{"formula": "orthorhombic Ir11Zn6B5 (001) surface", "sg": "Pmm2", "xc": "r2SCAN meta-GGA", "surface energy [J/m^2]": 2.07}
{"formula": "monoclinic Mg3SeS2", "sg": "Cc", "xc": "HSE06 hybrid DFT", "theoretical minimum direct band gap [eV]": 4.07, "crystal density [g cm⁻³]": 2.51, "formation energy with respect to competing phases [meV per atom]": 21}
{"formula": "orthorhombic TeSeO4", "sg": "Ima2", "xc": "r2SCAN with spin-orbit coupling", "valence-band-edge spin splitting calculated with r²SCAN [meV]": 37, "CB-edge spin splitting Δc from r2SCAN [meV]": 88, "valley splitting energy at the top of the valence band with the r2SCAN meta-GGA [meV]": 37}
{"formula": "Ag4In3(AsSe6O24)(SeO4)2", "sg": "C2/m", "xc": "r2SCANh", "enthalpy of formation [eV/atom]": -0.81}
{"formula": "rhombohedral La2Rh3Cu (21-31) surface", "sg": "R-3m", "xc": "r2SCAN meta-GGA", "WF [eV]": 3.08}
{"formula": "monoclinic Y8As3S4 (20-1) surface", "sg": "C2/m", "xc": "r2SCAN meta-GGA", "surface energy [J/m^2]": 0.76}
{"formula": "orthorhombic Ba4As4Se11", "sg": "Pnnm", "xc": "r2SCAN+rVV10", "enthalpy of formation [eV/atom]": -1.15}
{"formula": "Mn2Al13", "sg": "P-1", "xc": "r2SCAN meta-GGA", "largest site-resolved magnetic moment [μ_B]": 2.23, "spontaneous magnetization [T]": 0.00, "magnitude of the spin polarization at the Fermi level [%]": 0.00, "energy gain of the FM state over the most stable alternative spin configuration [meV per magnetic atom]": -57}
{"formula": "monoclinic RbNaTe5", "sg": "Cm", "xc": "r2SCAN meta-GGA", "r2SCAN-calculated ε_inf": 10.03}
{"formula": "monoclinic La2O(CN2)2", "sg": "C2/c", "xc": "r2SCAN meta-GGA", "volume per atom [Å³/atom]": 13.9, "expt.": "volume 13.86 Å³/atom (diffraction)"}
{"formula": "hexagonal MgTa2N3", "sg": "P6_3/mcm", "xc": "r2SCANh", "volume per atom [Å³/atom]": 10.2}
{"formula": "triclinic Hf27Zr26MoN54", "sg": "P-1", "xc": "r2SCAN meta-GGA", "net spin moment [μB per atom]": 0.00}